Simulation summary

Within r2SCAN+rVV10, MnWO4 [P2/c] is found to have a calculated direct gap Eg^dir of 1.61 eV.
Within r2SCAN meta-GGA, orthorhombic PdNiTi2 [Pmm2, orthorhombic] (remark: the magnetic order is undecided) is found to have a site magnetic moment (max.) of 0.28 μB, a saturation magnetization of 0.00 T, an absolute spin polarisation at the Fermi level of 0.0 % and a magnetic energy difference ΔE = E_other − EFM (lowest-energy other order) of -0.9 meV per magnetic atom.
Within r2SCAN meta-GGA, hexagonal HfU2 [P6/mmm, hexagonal] is found to have a ΔHf of 0.08 eV per atom.
cubic Ru4Cu3NdO12 [Im-3, cubic] was studied in r2SCAN meta-GGA, where its mass density equals 7.46 g/cc, its energy above the lowest-energy combination of other phases equals 12 meV/atom and its N(EF) equals 0.37 per eV per atom.
trigonal aluminum rubidium sulfate [P-3m1, trigonal] was studied in r2SCAN meta-GGA, where its calculated band gap equals 6.49 eV.
Within PBE0, cubic CsSrCl3 [Pm-3m] is found to have a calculated direct gap Eg^dir of 7.23 eV and a mass density of 2.94 g/cc.
cubic LuCaCsF6 [F-43m, cubic] was studied in HSE06 hybrid DFT, where its calculated direct gap Eg^dir equals 9.15 eV.
Within r2SCAN+rVV10, rhombohedral Cs2SnO6H6 [R-3, rhombohedral] is found to have a net magnetization of 0.00 μB/atom.
Within r2SCAN+rVV10, MnSbO4 [I41/a] is found to have a ΔHf of -1.85 eV per atom.
Within r2SCAN+U, monoclinic sodium manganese(III) oxide is found to have a net magnetization of 0.00 μB/atom.
Within r2SCAN meta-GGA, orthorhombic IrNa2H7 [Cmcm, orthorhombic] is found to have a cell volume per atom of 10.4 A^3/atom.
Within r2SCAN meta-GGA, Li2Sb [P-62c] is found to have a cell volume per atom of 19.8 A^3/atom. In the lab, it shows a volume of 19.83 Å³/atom (diffraction).
Within HSE06 hybrid DFT, orthorhombic ordered Sr0.5Ca0.5SO4 [Amm2, orthorhombic] is found to have a calculated direct gap Eg^dir of 8.30 eV.
trigonal BeBaSiO4 [P31c, trigonal] was studied in r2SCAN meta-GGA, where its cell volume per atom equals 13.0 A^3/atom.
Within r2SCAN meta-GGA, orthorhombic Zn2PdLu [Cmcm, orthorhombic] is found to have a calculated band gap of 0.00 eV.
orthorhombic ordered PbBr0.5Cl1.5 [Pmc21, orthorhombic] was studied in r2SCAN+rVV10, where its cell volume per atom equals 27.4 A^3/atom.
Within r2SCAN meta-GGA, tetragonal RuBaKO4 [P4/nmm, tetragonal] is found to have a net magnetization of 0.00 μB/atom.
Within DFT (PBE), orthorhombic nickel tantalate [Immm, orthorhombic] (no spin) is found to have a calculated band gap of 0.00 eV.
CaFe2O4 [Fd-3m] was studied in r2SCAN+U+rVV10, where its mass density equals 4.23 g/cc. In the lab, CaFe2O4 (Pnma) shows a density of 4.68 g/cm³.
Within r2SCAN meta-GGA, orthorhombic Bi9Mg12Pm [Immm, orthorhombic] is found to have a mass density of 5.48 g/cc, an energy above the lowest-energy combination of other phases of 94 meV/atom and a N(EF) of 0.11 per eV per atom.
orthorhombic MnPa2Si5 [Amm2, orthorhombic] was studied in r2SCAN meta-GGA, where its mass density equals 8.11 g/cc, its energy of cohesion equals 5.33 eV per atom and its N(EF) equals 0.644 per eV per atom.
cubic potassium tetrathioantimonate [I-43m, cubic] was studied in HSE06 hybrid DFT, where its ΔHf equals -0.98 eV per atom.
Within DFT (PBE), cubic Ag3CuSc4 [Im-3m, cubic] is found to have a cell volume per atom of 19.6 A^3/atom.
PbPd2O6 [P-31m] was studied in HSE06 hybrid DFT, where its calculated band gap equals 1.03 eV.
spinel Cu2GeO4 [I41/amd] was studied in DFT (PBEsol), where its frontier d-band width equals 1.21 eV, its largest hopping integral in the frontier d bands equals 0.125 eV, its dimensionality of the strong-hopping network equals 2 and its energy spread of the frontier d-orbital levels equals 0.00 eV.
Within r2SCAN meta-GGA, orthorhombic silver indium disulfide [Pna21, orthorhombic] is found to have an electron effective mass in the lightest direction of 0.14 m_0, an electron effective mass in the heaviest direction of 0.16 m_0, an electron effective mass for density of states calculations of 0.14 m_0, an energy of the next band above the CBM at the same k-point, relative to the CBM of 1.44 eV, a minimum interband spacing to the next-higher band over near-edge electron states of 1.34 eV and a mh* along the lightest direction of 0.63 m_0.
Within DFT (PBE), orthorhombic Al2PtLu [Cmcm, orthorhombic] is found to have a ΔHf of -0.97 eV per atom.
Within r2SCAN+U, monoclinic AuFe2F3 [C2, monoclinic] is found to have a net magnetization of 0.00 μB/atom.
Within r2SCAN+D4, orthorhombic chloryl fluoride [P212121, orthorhombic] is found to have a cell volume per atom of 15.5 A^3/atom.
Within r2SCAN+U, monoclinic Fe5NiO8 [C2/m, monoclinic] is found to have a ΔHf of -1.62 eV per atom.
Within r2SCAN meta-GGA, orthorhombic SnMn2ThC [Cmcm, orthorhombic] is found to have a site magnetic moment (max.) of 2.98 μB, a saturation magnetization of 0.00 T, an absolute spin polarisation at the Fermi level of 0.0 % and a magnetic energy difference ΔE = E_other − EFM (lowest-energy other order) of -165 meV per magnetic atom.
orthorhombic CrNiMg5LiO8 [Immm, orthorhombic] was studied in r2SCAN+rVV10, where its cell volume per atom equals 9.0 A^3/atom.